{"formula": "ZrSi3C2Ge2", "sg": "No. 160", "case": "at p = 2.5 GPa", "xc": "PBEsol", "lattice constant a [Å]": 3.048, "c [Å]": 43.44, "calculated density [g/cc]": 4.913, "average nearest-neighbour interatomic distance [Å]": 2.128, "minimum first-shell distance around Ge [Å]": 2.465, "distance from Ge to its farthest first-shell neighbor [Å]": 2.653}
{"formula": "InPO3", "sg": "No. 160", "case": "+0.75% uniaxial deformation along [11-20]", "xc": "HSE06@PBE", "calculated E_g (direct) [eV]": 2.117}
{"formula": "Zr4S3Se5", "sg": "No. 156", "xc": "rev-vdW-DF2", "calculated density [g/cc]": 4.914, "average nearest-neighbour interatomic distance [Å]": 2.630, "lattice constant a [Å]": 3.723, "c [Å]": 24.09, "average Zr-site bond length (6 nearest neighbors) [Å]": 2.648}
{"formula": "AgLi2CuS2", "sg": "P-6m2", "case": "at 12 GPa", "xc": "HSEsol", "calculated E_g (direct) [eV]": 1.021}
{"formula": "tausonite (SrTiO3)", "case": "+1.5% [111] uniaxial strain, lateral dimensions fixed", "xc": "GW (G0W0@PBE)", "calculated band gap E_g [eV]": 3.32, "experimental value": "unstrained SrTiO3 (cubic perovskite, Pm-3m): band gap 3.2 eV"}
{"formula": "Sn2STe", "sg": "No. 123", "case": "at p = 1 GPa", "xc": "PBEsol", "calculated band gap E_g [eV]": 0.00}
{"formula": "CuSbCl2I2", "sg": "No. 156", "case": "at p = 1 GPa", "xc": "PBE+D3(BJ)", "lattice constant a [Å]": 4.099, "c [Å]": 11.08, "calculated density [g/cc]": 5.252, "average nearest-neighbour interatomic distance [Å]": 2.787, "minimum first-shell distance around Cu [Å]": 2.695, "ΔV/V_0 [%]": -3.422}
{"formula": "Pb4SnSeTe4", "sg": "No. 44", "case": "+1.2% uniaxial deformation along [001]", "xc": "GFN1-xTB (tight binding)", "elastic strain energy [meV atom⁻¹]": 0.682, "σ (uniaxial, tension positive) [GPa]": 0.650}
{"formula": "rutile HfO2", "sg": "P42/mnm", "xc": "PBE", "calculated density [g/cc]": 9.075, "average nearest-neighbour interatomic distance [Å]": 2.104, "lattice constant a [Å]": 4.876, "c [Å]": 3.240, "minimum pair distance r_min around Hf sites [Å]": 2.104, "experimental value": "HfO2 (tetragonal, P42/nmc): density 10.01 g/cm³ (high-temperature phase)"}
{"formula": "PbVO3", "sg": "P4mm", "case": "+1.6% biaxial strain in the (110) plane", "xc": "r2SCAN", "strain along the (110) plane normal [%]": -0.546}
{"formula": "Ge2CO2", "sg": "No. 119", "case": "-2.4% biaxial strain parallel to (001)", "xc": "PET-MAD-S 1.6+D3(BJ) (machine-learned potential)", "elastic strain energy [meV atom⁻¹]": 12.91, "average in-plane normal stress (+ tensile, − compressive) [GPa]": -7.497}
{"formula": "B2 RuSi", "case": "-1% biaxial strain parallel to (001)", "xc": "r2SCAN", "calculated band gap E_g [eV]": 0.00, "experimental value": "unstrained RuSi (P213): band gap 0.31 eV (activated resistivity)"}